PET-OMat-S (machine-learned potential) gives ZnSnCTe (I212121) (+1% biaxial strain in the (001) plane) a volume of 22.7 Å³ per atom. rev-vdW-DF2 predicts that Ba2BiTaO6 (Pmm2) has a volume of 17.7 Å³ per atom. PBE+D3(BJ) gives TlGaSSe (#156) (+2.25% biaxial strain in the (0001) plane) a lattice constant a of 3.953 Å, a lattice constant c of 15.84 Å, a density of 5.970 g/cm³, a mean distance to the nearest neighbour of 2.562 Å, a shortest distance from S to its first shell of neighbours of 2.459 Å and a longest distance from S to its first shell of neighbours of 2.604 Å. r2SCAN meta-GGA gives Mg2CdZnO4 (P4/mmm) (+2% uniaxial strain along [110]) a theoretical band gap of 0.67 eV. DFT (PBE) gives NaP2BiSe6 (#4) (-0.5% biaxial strain in the (001) plane) a hole mass (harmonic mean over directions) of 1.470 m_e, an energy relative to the unstrained cell of 0.181 meV/atom and a mean in-plane stress, positive in tension of -0.177 GPa. DFT (PBEsol) predicts that GeSi2O6 (#21) (at 6 GPa) has a volume of 13.9 Å³ per atom. PET-MAD-S 1.6 (machine-learned potential) gives ordered GaP0.5Sb0.5 (#160) (on the lattice of In2PSb) a lowest optical phonon at the zone centre (negative if imaginary) of 68.11 cm⁻¹. DFT (PBEsol) predicts that a freestanding sheet of CdF2 (cadmium(II) fluoride) has an ionization energy of 8.69 eV. DFT-LDA predicts that W6C5 (#12) has a volume of 10.7 Å³ per atom. RPBE predicts that W2AgNi (#47) has a density of states within about 0.2 eV of the Fermi level of 1.060 states/eV per atom and a mean Fermi velocity of 3.616 10⁵ m/s. revPBE gives InBi (P4/nmm) a volume of 31.7 Å³ per atom. When InBi (P4/nmm) is measured, the volume is 29.88 Å³/atom (diffraction). DFT (PBEsol) gives ordered In0.5Ga0.5AlO3 (#146) (-2.4% uniaxial strain along [0001]) a volume of 9.6 Å³ per atom.